DFT results

[r²SCAN] Be4Ga2Si5Th5 [P3m1]: formation energy = -0.60 eV per atom
[r²SCAN+rVV10] CdGa4Sb4Te4Zn3 [Pm]: shear modulus = 27 GPa, Young's modulus = 70 GPa
[r²SCAN+rVV10] KSrCa3Co8GaGe7 [I4mm] (remark: the magnetic order is undecided): net magnetic moment = 0.00 μB per atom
[r²SCAN+U] MoO10TiV2 [P4]: swelling on filling with Li = 4.8 %, mean voltage on filling with Li = 3.13 V, energy above rivals once filled with Li = 61 meV per atom, Li atoms taken up per formula unit = 1, mean binding energy of Li in the voids = 3.13 eV
[r²SCAN+rVV10] AgNiO4V [P4122]: formation energy = -1.68 eV per atom
[an optimally tuned hybrid (PBE-based)] GeSe2 [Fdd2]: tuned share of exact exchange at short range = 32.4 %, spread of the Wannier function that it's tuned on = 2.16 Å²
[DD-RSH-CAM] MgO4S [Cmcm]: theoretical excess of the least direct gap over the band gap by DD-RSH-CAM = 0.10 eV
[DD-RSH-CAM] FNSi [P-3m1]: theoretical excess of the least direct gap over the band gap by DD-RSH-CAM = 0.25 eV
[r²SCAN] Sm2GeSi [Amm2]: formation energy = -0.91 eV per atom
[r²SCAN] BeCTi(0001) surface [P63/mmc], slab: large: adsorption energy of Cl by r2SCAN = -3.34 eV, adsorption energy of OH by r2SCAN = -3.08 eV, adsorption energy of Cl less that of OH by r2SCAN = -0.26 eV
[r²SCAN+U+rVV10] N2NiO6 [P-1]: volume = 11.2 Å³ per atom [experimental value: N2NiO6 (Pa-3): volume = 10.85 Å³/atom (diffraction)]
[r²SCAN+rVV10] BaSn3(10-10) surface [P63/mmc]: surface energy = 0.54 J/m²
[r²SCAN] LiNiGe [P63/mmc], (10-12) surface, no spin: work function = 3.92 eV
[r²SCAN] AgAl4(10-14) surface [R-3m]: surface energy = 0.98 J/m²
[HSE06] DyK3O6Sc2 [C2/m]: density = 4.46 g/cm³, energy above competing phases = 14 meV/atom
[PBEsol] C3Ga2Ge4Ti4V2 [C2/c]: shear modulus = 96 GPa, Young's modulus = 238 GPa